At the DFT (r2SCAN) level, Cu8Ga7TaO16 (space group P1) shows a volume of 12 Å³/atom. According to DFT (r2SCAN), Mo2O3 (space group R-3c) has a volume of 10 Å³/atom. At the DFT (r2SCAN) level, La3Ti2N6 (space group I4/mmm) shows a volume of 15 Å³/atom. According to DFT (r2SCAN), Ba2SrTeO6 (space group R-3) has a volume of 16 Å³/atom. At the DFT (r2SCAN) level, KCuTe2 (space group P4/nmm) shows a volume of 29 Å³/atom. According to r2SCAN+rVV10, LuInO3 (space group P63cm) has a volume of 13 Å³/atom. At the DFT (r2SCAN) level, Sc3MoN4 (space group I-43m) shows a volume of 11 Å³/atom. At the DFT (r2SCAN) level, Ge2AsS2 (space group C2/m) shows a volume of 25 Å³/atom. At the r2SCAN+rVV10 level, LaC2BrO6 (space group C2/c) shows a volume of 14 Å³/atom. Measurements on Ba5(BO3)3F (Pnma) find a volume of 16.12 Å³/atom (293 K, diffraction). At the DFT (r2SCAN) level, Ba5(BO3)3F (space group Pnma) shows a volume of 16 Å³/atom. According to r2SCANh, Zn8Ga15SbO32 (space group R-3m) has a volume of 10 Å³/atom. According to DFT (r2SCAN), Y2Ni2Au (space group Cmmm) has a volume of 19 Å³/atom. According to DFT (r2SCAN), Gd2Te5 (space group Cmcm) has a volume of 31 Å³/atom. In the lab, BaO2 (I4/mmm) shows a volume of 16.33 Å³/atom (diffraction). At the r2SCAN+rVV10 level, tetragonal BaO2 shows a volume of 16 Å³/atom. According to DFT (r2SCAN), Nb2Cr2C3 (space group Cmcm) has a volume of 11 Å³/atom. According to DFT (r2SCAN), Ta2OsAl3 (space group P63/mmc) has a volume of 15 Å³/atom. At the DFT (r2SCAN) level, Ga4GeSb2Te (space group I-4) shows a volume of 28 Å³/atom. At the hybrid DFT (HSE06) level, Ba(SeCN)2 (space group C2/c) shows a volume of 24 Å³/atom. As measured, CeCo4B (P6/mmm) has a volume of 12.53 Å³/atom (diffraction). At the DFT (r2SCAN) level, CeCo4B (space group P6/mmm) shows a volume of 12 Å³/atom. At the DFT (PBEsol) level, B20 CoSi (space group P213) shows a volume of 11 Å³/atom. At the r2SCAN+U level, CuW7(P2O7)8 (space group P-1) shows a volume of 13 Å³/atom. At the DFT (r2SCAN) level, NbPdGe (space group Pnma) shows a volume of 16 Å³/atom. At the DFT (r2SCAN) level, CrPt2 (space group Cmmm) shows a volume of 15 Å³/atom. According to hybrid DFT (HSE06), Sc3GeN2 (space group P63/mmc) has a volume of 14 Å³/atom. According to DFT (r2SCAN), DyPt4As3 (space group P4/mmm) has a volume of 19 Å³/atom. According to DFT (r2SCAN), Fe3AuN (space group Pm-3m) has a volume of 12 Å³/atom. According to DFT (r2SCAN), SmCoGa2 (space group Cmmm) has a volume of 19 Å³/atom. At the DFT (r2SCAN) level, Mg3Ga2S6 (space group R3) shows a volume of 23 Å³/atom. As measured, Ca2Au2Pb (P4/mbm) has a volume of 24.72 Å³/atom (293 K, diffraction). According to DFT (r2SCAN), Ca2Au2Pb (space group P4/mbm) has a volume of 25 Å³/atom. At the r2SCAN+rVV10 level, CrVSe3 (space group P21/m) shows a volume of 20 Å³/atom. As measured, ZnH6C5O4 (P2/c) has a volume of 9.66 Å³/atom (293 K, diffraction). At the r2SCAN+rVV10 level, ZnH6C5O4 (space group P2/c) shows a volume of 9 Å³/atom. At the DFT (r2SCAN) level, Ra3Se2O9 (space group P63/mmc) shows a volume of 15 Å³/atom.